Computed values

monoclinic Cd3PbSe4 in Cm was studied in PET-MAD-S 1.6 (machine-learned potential), where its bulk modulus K equals 31 GPa.
the monoclinic RhRu5(100) surface in C2/m (12.3 Å thick) was studied in DFT (r2SCAN), where its workfunction equals 5.09 eV.
Within DFT (r2SCAN), the tetragonal Pt2Rh(101) surface in I4_1/amd (7.6 Å thick) is found to have an average nearest-neighbour interatomic distance of 2.665 Å, a height difference between the highest and lowest nuclei in the film of 6.927 Å and a min. internuclear distance of 2.608 Å.
Within r2SCAN+SOC, trigonal ZnCd3S3Te in P3m1 (remark: doubtful: it includes the strain energy of another functional's geometry) is found to have a formation energy from the elements of -0.72 eV atom⁻¹.
A Zn substitutional on Al (ZnAl) (site 1 of 2) in monoclinic AlIn3As4 in Pm (site fraction 1/4) was studied in r2SCAN+D3(BJ)-ATM (remark: doubtful), where its substitution energy equals 1.08 eV.
A 2D form of monoclinic SnGeSe2 in P2_1/c (number of layers: 2) was studied in r2SCAN+rVV10, where its electron effective mass m* equals 0.26 m0.
monoclinic CuIrO3 in C2/m was studied in DFT (r2SCAN), where its formation energy from the elements equals -0.73 eV atom⁻¹.
Within DFT (PBEsol), orthorhombic Cu2Co4Nb3Ti in Amm2 is found to have a near-Fermi-level density of states (DOS, window half-width ≈ 0.4 eV) of 0.875 states/eV per atom and a frequency of the highest optical mode at Γ in the computed cell of 309.6 cm-1.
the monoclinic Pb3S2Br2(110) surface in C2/m (8.0 Å thick) was studied in DFT-LDA, where its electron affinity (EA) equals 3.78 eV.
Within SevenNet-l3i5 (machine-learned potential), a neutral Pt-on-Hf antisite defect (PtHf) in tetragonal BiPt9Hf2 in P4/mmm (24-atom host supercell, chemical potentials taken from the elemental phases) is found to have a formation energy E_f of 4.51 eV.
A neutral Rh-on-Au antisite defect (RhAu) in tetragonal In4AuRh5 in P4/mmm (40-atom host supercell, chemical potentials taken from the elemental phases) was studied in N12 (remark: doubtful: it includes the strain energy of another functional's geometry), where its formation energy E_f equals 0.83 eV.
Within DFT (r2SCAN), the (100) surface of SrCuGa2Al in I-4m2 (8.4 Å film) is found to have an average nearest-neighbour interatomic distance of 2.646 Å, a height difference between the highest and lowest nuclei in the film of 6.598 Å and a min. internuclear distance of 2.425 Å.
Within DFT (r2SCAN), a Pt substitutional on Ni (PtNi) in tetragonal Zn3Ni2Nb in P4/mmm (site fraction 1/8) is found to have a substitution energy of -0.68 eV.
Within DFT-LDA, tetragonal Al2ZnCu4Mn in P4/mmm is found to have a near-Fermi-level density of states (DOS, window half-width ≈ 0.4 eV) of 0.382 states/eV per atom, a spin polarisation of the electronic states near the Fermi level of -17.73 % and a largest single-site spin moment (m_max) of 2.928 μB.
Within r2SCAN+rVV10+SOC, an Al substitutional on Hg (AlHg) (site 2 of 2) in tetragonal Hg3CdTe4 in P-4m2 (site fraction 1/12) (remark: doubtful: it includes the strain energy of another functional's geometry) is found to have a substitution energy of -0.01 eV.
Within GW (G0W0 from r2SCAN), orthorhombic TaBa3N3 in Cmcm is found to have a calculated band gap of 1.05 eV.
Experimentally, WLi2O4 (hexagonal, R-3) has a formation enthalpy of -1603.7 kJ/mol (298 K). Within r2SCAN+D3(BJ), WLi2O4-IV in C2/c is found to have a formation energy from the elements of -2.44 eV atom⁻¹.
The (010) surface of Hf2WIrO8 in Cmm2 (10.2 Å film) was studied in hybrid DFT (HSE06), where its near-Fermi-level density of states (DOS, window half-width ≈ 0.2 eV) equals 0.157 states/eV per atom.
the rhombohedral Nb3N2(0001) surface in R-3c (10.3 Å thick) was studied in hybrid DFT (HSE06), where its workfunction equals 4.84 eV.
Experiment gives InSe (P63/mmc) a band gap of 1.34 eV (as the energy of the lowest free exciton, at 17 K, by optical absorption, on a single crystal). Within HSE06+D3(BJ), a Na substitutional on In (NaIn) in β-InSe in P6_3/mmc (site fraction 1/16) is found to have a calculated maximum gap around the Fermi energy of 0.699 eV and a calculated E_gap (HOMO-LUMO) of 0.699 eV.
Within DFT-LDA, neutral interstitial Cu (Cu_i) in orthorhombic YSO in Cmce (36-atom host supercell, chemical potentials taken from the elemental phases) (remark: doubtful: it includes the strain energy of another functional's geometry) is found to have a formation energy E_f of 2.83 eV.
Within r2SCAN+rVV10, monoclinic Bi3Cs3S3Te2Se in Cm (remark: doubtful) is found to have a mh* (harmonic average over directions) of 0.941 m0.
Within HSE12s, a Cu substitutional on Zn (CuZn) (site 1 of 2) in trigonal ZnHgCdSe3 in P3m1 (site fraction 1/6) (remark: doubtful: a hybrid seldom loses a moment, so this one has probably kept a false state from its start) is found to have a calculated maximum gap around the Fermi energy of 0.940 eV, a calculated E_gap (HOMO-LUMO) of 0.000 eV, a total magnetic moment per cell of 0.015 μB and a largest single-site spin moment (m_max) of 0.044 μB.
Within DFT (PBEsol), Ba8N4BrClI2 in P2/m (remark: doubtful: it relaxed to a cell whose proportions differ from the given one's by over 8%) is found to have a mh* (harmonic average over directions) of 1.395 m0 and a formation energy referenced to the R-3m phases of Ba4N2BrI and Ba4N2ClI of 1.713 meV atom⁻¹.
Within PBEsol+DMFT, Ca3Mn6S2I16 in C2/m (close pair) is found to have a largest paramagnetic-state d-shell local moment at long times of 4.863 μB and a largest equal-time local magnetic moment of any d shell of 4.877 μB.
Within PBEsol+DMFT, the rhombohedral Ni6Fe(11-20) surface in R-3 (9.8 Å thick) is found to have a largest paramagnetic-state d-shell local moment at long times of 2.716 μB and a largest equal-time local magnetic moment of any d shell of 2.877 μB.
Within DFT (PBEsol), a Na substitutional on Zn (NaZn) in B1 ZnO (site fraction 1/27) is found to have a substitution energy of 0.51 eV.
ZrW2MoS8 in Pmm2 was studied in rev-vdW-DF2, where its spectral reflectance at 589 nm equals 35.35 %, its n(589 nm) equals 3.809, its k at 589 nm equals 0.662, its n(193 nm) equals 1.969 and its k at 193 nm equals 2.274.
BaAg2SiSe2Te2 in C2 was studied in r2SCAN+rVV10+SOC (remark: doubtful: it includes the strain energy of another functional's geometry), where its formation energy from the elements equals -0.75 eV atom⁻¹.
the monoclinic PdPt2Fe3(001) surface in P2/m (6.5 Å thick) was studied in DFT (r2SCAN), where its near-Fermi-level density of states (DOS, window half-width ≈ 0.2 eV) equals 0.757 states/eV per atom, its spin polarisation of the electronic states near the Fermi level equals -60.22 % and its largest single-site spin moment (m_max) equals 3.259 μB.
Within HSE03, the tetragonal AuMoV2(001) surface in P4/nmm (12.3 Å thick) (remark: doubtful: it includes the strain energy of another functional's geometry) is found to have an E_surf of 1.25 J m⁻².
Within r2SCAN+SOC, the (11-20) surface of Zr3NbC2N2 in R-3m (6.4 Å film) is found to have a near-Fermi-level density of states (DOS, window half-width ≈ 0.2 eV) of 0.450 states/eV per atom.